Within DFT (r2SCAN), CaIn6Bi (Cmmm) is found to have a volume of 28 Å³/atom.

Within DFT (r2SCAN), K3CePu2O9 (Cm) is found to have a volume of 16 Å³/atom.

CrSbS2 (Pc) was studied in r²SCAN+rVV10, where its volume equals 20 Å³/atom.

La3IrGa (P-1) was studied in DFT (r2SCAN), where its volume equals 29 Å³/atom.

Within DFT (r2SCAN), SrAu6Zn6 (Immm) is found to have a volume of 17 Å³/atom.

Within DFT (r2SCAN), Ta3GeB (Cmcm) is found to have a volume of 15 Å³/atom.

Within DFT (r2SCAN), K2LaAtO6 (Fm-3m) is found to have a volume of 16 Å³/atom.

Y2PdGe2 (C2/m) was studied in DFT (r2SCAN), where its volume equals 21 Å³/atom.

Ag2Au3Ge (Cmmm) was studied in DFT (r2SCAN), where its volume equals 18 Å³/atom.

Within r²SCAN+rVV10, Rb2GeBr5Cl (I4mm) is found to have a volume of 30 Å³/atom.

Within DFT (r2SCAN), Sc2CuAuSn2 (Pm) is found to have a volume of 21 Å³/atom.

Within DFT (r2SCAN), Pd12PtIn3 (P4/mmm) is found to have a volume of 16 Å³/atom.

Ti6In2P (P-62m) was studied in DFT (r2SCAN), where its volume equals 18 Å³/atom.

Cr3Co13 (Amm2) was studied in DFT (r2SCAN), where its volume equals 11 Å³/atom.

Within r²SCAN+rVV10, Rb2YUTe4 (P2/m) is found to have a volume of 38 Å³/atom.

Within r²SCAN+rVV10, PdGa2Br8 (C2/m) is found to have a volume of 31 Å³/atom. In the lab, it shows a volume of 33.46 Å³/atom (diffraction).